NiAg2Cu3Sn6 (P3m1) by PET-OMat-S (machine-learned potential) -> volume 20.5 Å³/atom
Ca2LuWO6 (C2/m) by r2SCAN -> volume 12.9 Å³/atom
MgScAlHfO6 (R3) by r2SCAN -> volume 10.7 Å³/atom
LiLaSe2 (R-3m) by MACE-MPA-0+D3(BJ) (machine-learned potential) -> volume 24.8 Å³/atom
face-centered cubic Pd, (111) plane strained biaxially by +1.5% by r2SCAN -> volume 15.2 Å³/atom; vs expt.: unstrained Pd (Fm-3m): volume = 14.71 Å³/atom (diffraction)
CCl3F3Si (C2/m), at 3 GPa by LDA -> volume 16.1 Å³/atom; vs expt.: CCl3F3Si (C2/m) at ambient pressure: volume = 21.24 Å³/atom (diffraction)
Pd2Cu7Sn3 (Imm2) by r2SCAN -> volume 14.5 Å³/atom
Mg5CoNi2O8 (P4/mmm) by MACE-MPA-0 (machine-learned potential) (remark: not the ground state) -> volume 9.7 Å³/atom
AuCu4Ag2In2 (C2/m) by r2SCAN -> volume 15.6 Å³/atom
Ba3SiBr2 (Immm) by PBEsol -> volume 37.0 Å³/atom
W2MoS2Se2Te2 (P3m1) by r²SCAN+D3(BJ) -> volume 21.7 Å³/atom
KAl2TaO6 (R-3) by MACE-MPA-0 (machine-learned potential) -> volume 12.5 Å³/atom
LaCu3Sb2 (P-3m1) by PBEsol -> volume 19.6 Å³/atom
hexagonal Na2CO3, (0001) plane strained biaxially by -1.5% by PET-OMat-S (machine-learned potential) -> volume 12.6 Å³/atom; vs expt.: unstrained Na2CO3 (C2/m): volume = 11.39 Å³/atom (110 K, diffraction)
Ag3Au5Al6 (Amm2), at 7.5 GPa by SevenNet-l3i5 (machine-learned potential) -> volume 15.9 Å³/atom
RbCl2 (I4/mmm) by r²SCAN+D3(BJ) -> volume 33.7 Å³/atom